Simulation summary

DFT-PBE predicts that Sb3O7F (Cmmm) has a calculated band gap of 0.00 eV.

GW (G₀W₀@PBE) predicts that ordered Hf0.5Zr0.5O2 (P-4m2) has a calculated band gap of 5.86 eV.

HSE06@PBE predicts that Hf2AgLaO6 (P4/mmm) (at 8 GPa) has a calculated band gap of 3.07 eV.

DFT-r2SCAN predicts that FeMnLa2O6 (P4/mmm) (at 5 GPa) has a calculated band gap of 0.00 eV.

DFT-PBEsol gives CaCo2ZrO6 (R32) (at 1.5 GPa) a calculated band gap of 0.26 eV.

WC predicts that ordered Mg0.5Zn0.5O (P3m1) has a calculated band gap of 1.62 eV. Experimentally, Mg0.5Zn0.5O (alloy) has a band gap of 4.5 eV (film).

PBE+D3(BJ) gives ordered Mg0.25Zn0.75S0.5Se0.5 (P3m1) (at 8 GPa) a calculated band gap of 2.17 eV.

DFT-PBEsol gives tetragonal barium titanate a calculated band gap of 1.82 eV. In experiments on it, the band gap is 3.2 eV.